Computed values

- Al1 C1 Mo1 Ti1 (No. 187): PET-OMAD-S (machine-learned potential) bulk modulus B_0 158 GPa
- Hf2CN (R-3m): DFT (PBEsol) density of states N(E) averaged over approximately E_F ± 0.2 eV 0.223 states/eV per atom, average band velocity magnitude at E_F 9.038 10⁵ m/s
- Cd1 Mg1 O3 Zn1 (No. 156): DFT (PBEsol) volume 13.2 Å3/atom
- ordered In₀.₇₅Ga₀.₂₅Sb (No. 6): mBJ (remark: doubtful: the gap is so narrow that the bands may be crossed or inverted) calculated E_g (direct) 0.023 eV
- T2-MgAl2C2 (P-3m1), -0.8% biaxial strain in the (11-20) plane: DFT-LDA direction-averaged hole mass m_h (harmonic mean) 0.621 mₑ, energy relative to the unstrained structure 1.491 meV atom⁻¹, half-trace of the in-plane stress tensor (compression negative) -2.619 GPa
- ordered In₀.₆Ga₀.₄P (No. 160), -4.5% isotropic strain within the (0001) plane: DFT (PBEsol) electron band mass 0.08 mₑ
- ordered Cd₀.₅Zn₀.₅S (No. 115), -4.5% isotropic strain within the (001) plane: mBJ calculated energy gap 2.81 eV
- Ni1 O4 Pt1, 2D sheet: DFT (r2SCAN) calculated E_g (direct) 0.712 eV
- B4 Cd1 H16 Zn1 (No. 35): PET-OMat-S (machine-learned potential) lowest ω_opt(Γ) (< 0 if imaginary) -91.46 1/cm
- cubic perovskite calcium titanium oxide: DFT (r2SCAN) isotropic shear modulus μ (Hill approximation) 116.6 GPa, E_VRH 291.0 GPa, second-order elastic constant C11 369.5 GPa, second-order elastic constant C12 103.4 GPa, second-order elastic constant C44 106.8 GPa [experiment: CaTiO3 (perovskite, Pnma): shear modulus = 104 GPa (isotropic aggregate value)]
- Cl8 Mn1 Na6 (No. 225), +3% strain applied along the [110] axis: DFT (PBEsol) volume 23.4 Å3/atom [experiment: unstrained Cl8 Mn1 Na6 (Fm-3m): volume = 23.59 Å³/atom (diffraction)]
- CuSbTe2 (Pnma): PBE+D3(BJ) (remark: doubtful: the gap is so narrow that the bands may be inverted) direction-averaged hole mass m_h (harmonic mean) 0.538 mₑ